First-principles data

formula	symmetry	system	functional	remark	result	measured
KSrI3	P4/mbm	-	PET-OMAD-S (machine-learned potential)	-	single-crystal elastic constant C44 3.34 GPa; Poisson's ratio (Hill) 0.394	-
Sn2ZrTiO6	Pmm2	-	MACE-MPA-0 (machine-learned potential)	-	V/N 15 Å^3/atom	-
Si3Ge2Sn	Imm2	-2.4% uniaxial strain along [100], other dimensions held	PBE0	doubtful: the step to a band edge, which was taken from another method's bands, may not hold here	computed Eg (direct) 1.488 eV	-
Sn2CO2	I-4m2	at 1.5 GPa	SevenNet-l3i5 (machine-learned potential)	-	V/N 15 Å^3/atom	-
rock-salt magnesium monosulfide	-	+1.8% shear strain between [001] and [110]	PET-MAD-S 1.6 (machine-learned potential)	-	strain-induced change in total energy 0.968 meV atom⁻¹; shearing stress 1.000 GPa	-
TaMo3S8	P-6m2	-1.5% biaxial strain in the (0001) plane	GFN1-xTB (tight binding)	doubtful: it relaxed to a cell whose proportions differ from the given one's by over 8%	computed E_gap 0.0 eV	-
Pt8GeSi7	Pm	-	SCAN	-	DOS within ~0.4 eV of EF 0.239 states/eV per atom	-
Li2CuI3	P-3m1	-	GW (G0W0 from PBE)	-	computed Eg (direct) 2.815 eV	-
cubic caesium lead bromide	-	+2.4% uniaxial strain along [110], other dimensions held	PBE	-	mean nearest-neighbor separation 3.267 Å; min. Br–1NN distance 3.004 Å; d_max from Br to its first coordination shell 3.040 Å	-
HfSSe	P3m1	-	LDA	-	modulus of rigidity (Hill average) 28.48 GPa; Hill Young's modulus EH 68.81 GPa; single-crystal elastic constant C11 138.0 GPa; single-crystal elastic constant C12 27.27 GPa; single-crystal elastic constant C13 8.38 GPa	-
Ag5In3Sb4	Pmm2	+1.8% shear strain between [001] and [010]	PBEsol	-	computed E_gap 0.0 eV	-
Gd2IrRh4B4	Fmmm	-	PBE+U	-	highest spin magnetic moment among all atomic sites 6.950 Bohr magnetons	-
MnI2 (manganous iodide)	C2/m	+2.4% uniaxial strain along [010]	mBJ	-	magnetization M 0.0 μB per atom	-
H2NiO2	P-3m1	-	r²SCAN+rVV10	-	magnetization M 0.4 μB per atom	-
MgHgSeTe	P3m1	-	WC	-	V/N 31 Å^3/atom	-
delafossite copper tantalum nitride	R-3m	-3% uniaxial strain along [1-100]	r2SCAN	-	a 3.077 Å; unit cell dimension c 17.54 Å; density ρ 9.271 g/cm3; mean nearest-neighbor separation 1.907 Å; min. Cu–1NN distance 1.851 Å; d_max from Cu to its first coordination shell 1.851 Å	unstrained CuTaN2 (R-3m): a = 3.136, c = 17.438 Å (powder)
Ga3Al5N8	P3m1	P3m1 order with 25% unlike pairs	LDA	doubtful: it includes the strain energy of another functional's geometry	formation enthalpy -1.3 eV per atom	-
AgCuSe (silver copper selenide)	Cmcm	+5.4% shear strain between [001] and [100]	PBEsol	without LO-TO splitting	highest Γ-point phonon frequency 231 cm-1	-
SnCuO2	P4mm	-	PBE+D3(BJ)	doubtful: it relaxed to a cell whose proportions differ from the given one's by over 8%	formation enthalpy -0.8 eV per atom	-
RbNaMnO3	Cmcm	-	PBE+U	-	V/N 15 Å^3/atom	-
hexagonal diamond elemental tin	P6_3/mmc	-	PET-MAD-S 1.6 (machine-learned potential)	-	single-crystal elastic constant C44 16.54 GPa	-
Sn4S3Se4Te	P3m1	-	optB88-vdW	-	DOS within ~0.4 eV of EF 0.510 states/eV per atom	-
SrSnO3 (strontium tin oxide)	Imma	-4.5% biaxial strain in the (001) plane, other dimensions held	rigid-ion Morse (force field)	-	frequency of the lowest Γ-point optical mode (negative values denote imaginary frequencies) 80.77 cm-1	-
RuCoNiGe6	P3m1	+1.8% shear strain between [1-100] and [0001]	PBEsol	-	mean nearest-neighbor separation 2.432 Å; min. Ru–1NN distance 2.478 Å; d_max from Ru to its first coordination shell 2.590 Å	-